{"formula": "orthorhombic MgHf2O5", "sg": "Cmcm, no. 63", "case": "at 5 GPa", "xc": "PBEsol", "volume per atom [Å³/atom]": 13}
{"formula": "cubic PtTiSi", "sg": "F-43m, no. 216", "xc": "PBEsol", "volume per atom [Å³/atom]": 16}
{"formula": "orthorhombic TlGaZr2O6", "sg": "Amm2, no. 38", "xc": "SevenNet-0 (machine-learned potential)", "volume per atom [Å³/atom]": 15}
{"formula": "trigonal Cd3Se2Te", "sg": "P3m1, no. 156", "xc": "PET-MAD-S 1.6 (machine-learned potential)", "volume per atom [Å³/atom]": 31}
{"formula": "Al2AsP", "sg": "P-4m2", "case": "+3% uniaxial strain along [001]", "xc": "LDA", "volume per atom [Å³/atom]": 21}
{"formula": "TiGeSi2N4O2", "sg": "P1", "xc": "PBE", "volume per atom [Å³/atom]": 14}
{"formula": "hexagonal niobium diboride", "case": "at 10 GPa", "xc": "PBE", "volume per atom [Å³/atom]": 9}
{"formula": "monoclinic HfGeSiO6", "sg": "P2, no. 3", "xc": "MACE-MPA-0 (machine-learned potential)", "volume per atom [Å³/atom]": 18}
{"formula": "rhombohedral Ti8C5", "sg": "R-3m, no. 166", "case": "+1% biaxial strain in the (11-20) plane", "xc": "GFN1-xTB (tight binding)", "volume per atom [Å³/atom]": 12}
{"formula": "monoclinic TaZrSe4", "sg": "P2/m, no. 10", "xc": "r2SCAN+D3(BJ)", "volume per atom [Å³/atom]": 24}
{"formula": "trigonal Nb2WCN2", "sg": "P3m1, no. 156", "case": "+0.8% uniaxial strain along [0001]", "xc": "SevenNet-0 (machine-learned potential)", "volume per atom [Å³/atom]": 11}
{"formula": "MgZnO2", "sg": "C2", "xc": "PW91", "volume per atom [Å³/atom]": 12}
{"formula": "tetragonal Ba2ZrSnO6", "sg": "P4/mmm, no. 123", "case": "-1.2% biaxial strain in the (001) plane", "xc": "rigid-ion Morse (force field)", "volume per atom [Å³/atom]": 14}
{"formula": "tetragonal CrReO6", "sg": "P4/mmm, no. 123", "case": "at 5 GPa", "xc": "PBE", "volume per atom [Å³/atom]": 12}
{"formula": "orthorhombic TaMoSn2S8", "sg": "Pmm2, no. 25", "xc": "LDA", "volume per atom [Å³/atom]": 20}
{"formula": "hexagonal TiSiC2", "sg": "P63mc, no. 186", "xc": "PBEsol", "volume per atom [Å³/atom]": 12}
{"formula": "orthorhombic KBaI3", "sg": "Pnma, no. 62", "xc": "WC", "volume per atom [Å³/atom]": 47}
{"formula": "1T-TiTe2", "sg": "P-3m1", "xc": "PBE+D3(BJ)", "volume per atom [Å³/atom]": 25, "observed": "volume = 26.76 Å³/atom (diffraction)"}
{"formula": "trigonal MgCdSSe", "sg": "P3m1, no. 156", "case": "+2.4% uniaxial strain along [11-20]", "xc": "PBEsol", "volume per atom [Å³/atom]": 26}
{"formula": "monoclinic lead sulfite", "sg": "P21/m, no. 11", "xc": "PBEsol", "volume per atom [Å³/atom]": 14, "observed": "volume = 14.77 Å³/atom (diffraction)"}
{"formula": "tetragonal TiNbC2", "sg": "P4/mmm, no. 123", "xc": "PBEsol", "volume per atom [Å³/atom]": 10}
{"formula": "cubic Ti3Ni5", "sg": "Im-3m, no. 229", "xc": "SevenNet-l3i5 (machine-learned potential)", "volume per atom [Å³/atom]": 12}
{"formula": "hexagonal iron platinum", "sg": "P-6m2, no. 187", "xc": "PET-OMat-S (machine-learned potential)", "volume per atom [Å³/atom]": 14, "observed": "FePt (P4/mmm): volume = 13.80 Å³/atom (diffraction)"}
{"formula": "trigonal cesium hexafluorostannate", "sg": "P-3m1, no. 164", "xc": "PBE", "volume per atom [Å³/atom]": 21}
{"formula": "monoclinic Ba2BiTaO6", "sg": "C2/m, no. 12", "case": "-1% biaxial strain in the (001) plane", "xc": "PBEsol", "volume per atom [Å³/atom]": 15}
{"formula": "hexagonal TaWMo2Se8", "sg": "P-6m2, no. 187", "xc": "optB88-vdW", "volume per atom [Å³/atom]": 22}
{"formula": "L12 TaIr3", "case": "+1.5% biaxial strain in the (001) plane", "xc": "r²SCAN", "volume per atom [Å³/atom]": 15, "observed": "unstrained TaIr3 (Pm-3m): volume = 14.70 Å³/atom (diffraction)"}
{"formula": "cubic bismuth chloride", "sg": "Pm-3m, no. 221", "case": "+2% biaxial strain in the (001) plane", "xc": "PET-MAD-S 1.6 (machine-learned potential)", "volume per atom [Å³/atom]": 41, "observed": "unstrained BiCl3 (Pna21): volume = 27.58 Å³/atom (diffraction)"}
{"formula": "trigonal ScIn3Al2N6", "sg": "P3m1, no. 156", "case": "+1.5% uniaxial strain along [0001]", "xc": "PBEsol", "volume per atom [Å³/atom]": 14}
{"formula": "tetragonal Pb2SSe", "sg": "P4/nmm, no. 129", "xc": "PET-MAD-S 1.6 (machine-learned potential)", "volume per atom [Å³/atom]": 28}
{"formula": "body-centered cubic gold", "xc": "vdW-DF-cx", "volume per atom [Å³/atom]": 17, "observed": "Au (Fm-3m): volume = 16.88 Å³/atom (293 K, diffraction)"}
{"formula": "monoclinic SiGe", "sg": "Cm, no. 8", "case": "at 1.5 GPa", "xc": "r²SCAN", "volume per atom [Å³/atom]": 21}